SrAgAsO<sub>4</sub> in Cmcm, #63
functional: MACE-MPA-0+D3(BJ) (machine-learned potential)
bulk modulus: 80 GPa

Sn<sub>4</sub>S<sub>7</sub>Se in R3m, #160
functional: DFT-HSE06
calculated smallest direct gap: 1.815 eV

lithium oxide in Fm-3m, #225, +2.4% uniaxial strain along [110], other dimensions held
functional: PET-OMAD-S (machine-learned potential)
energy relative to the unstrained cell: 2.271 meV/atom
uniaxial stress, positive in tension: 3.723 GPa

W<sub>5</sub>Al in P4/mmm, #123
functional: DFT-r2SCAN
volume: 15.7 Å³ per atom

molybdenum phosphide in P-6m2, #187, +1.5% biaxial strain in the (11-20) plane
functional: HSE03
remark: without LO-TO splitting
top optical phonon: 408 cm⁻¹
observed: unstrained MoP (P-6m2): highest zone-centre phonon 409 cm⁻¹ (single crystal, Raman at room temperature)

Nb3Ni2 in I4/mmm
functional: r2SCAN-L
density of states within about 0.2 eV of the Fermi level: 0.958 states/eV per atom

Ni<sub>6</sub>Ga<sub>4</sub>AlIn in I4/mmm, #139
functional: DFT-PBEsol
energy of formation: -0.39 eV per atom

InAlBAs3 in P3m1, #156
functional: DFT-HSE06
volume: 21.5 Å³ per atom